We ran DFT-r2SCAN on PbSb2O6 [R-3m] (4.5 GPa) and found that its average volume per atom is 12.5 Å^3/atom. In experiments on PbSb2O6 (P-31m) at ambient pressure, the volume is 14.49 Å³/atom (diffraction).
When Zn2AsI [R3m] (under biaxial strain of +1% in the (0001) plane) is calculated with WC, the average volume per atom is 27.1 Å^3/atom.